formula  symmetry  system  theory  remark  mean atomic volume [A^3/atom]  lab value
Au2SiS2Se  Imm2  -  PBEsol  -  21.6  -
Fe4CoTl5  P4/mmm  -  SevenNet-l3i5 (machine-learned potential)  -  17.4  -
CdSe  R-3m  -  vdW-DF-cx  -  30.3  CdSe (P63mc): volume 28.05 Å³/atom (diffraction)
cubic perovskite KMnCl3  -  -2% biaxial strain in the (111) plane  HSE06  -  25.0  -
CaFeIrGe2  I-4m2  -  SevenNet-l3i5 (machine-learned potential)  -  17.6  -
C4H8N2OS  P21/c  -  LDA  -  8.6  volume 10.29 Å³/atom (298 K, diffraction)
Pd8TeS  P-4  -  r²SCAN  -  16.0  -
gamma-tungsten oxide (W18O49)  -  -0.75% biaxial strain in the (001) plane  HSE06  -  12.9  unstrained W18O49 (P2/m): volume 13.16 Å³/atom (diffraction)
Co2Pd3  C2/m  -  PBEsol  -  13.1  -
SnCd5SeTe5  Pm  -  PBEsol  -  30.5  -
CaCr2In4  I4/mmm  -  r2SCAN+rVV10  not the ground state  22.0  -
L10 CoNi  -  started as P4/mmm  MS1  -  10.6  -
Co3Pd2Ni3  P3m1  -  EAM (force field)  -  12.2  -
Na2ZrSeO6  R-3  -  PBEsol  -  11.1  -
Sr4Hg5La  P4/mmm  -  r²SCAN  -  30.9  -
Cs2AgRhF6  Fm-3m  -  HSE06  -  17.9  -
Se  P21  -  HSE06+D3(BJ)  -  26.0  Se (P21/c): volume 30.13 Å³/atom (diffraction)
CaMg  Pnma  -  optPBE-vdW  -  31.3  -
V2Si  I4/mcm  -  r²SCAN  -  13.1  -
RbRuF6  R-3m  -  PBEsol0  -  16.2  -
TiMnPdCd  Pmmm  +0.75% biaxial strain in the (010) plane  PBEsol  doubtful  15.2  -
Al4SiO8  C2/m  -  r²SCAN  -  9.5  -
MnAl  Pm-3m  -0.75% uniaxial strain along [111]  PBEsol  -  12.3  -
Hg3S2Te  Cc  Cc order  PBEsol  doubtful: it relaxed to a cell whose proportions differ from the given one's by over 8%  28.3  -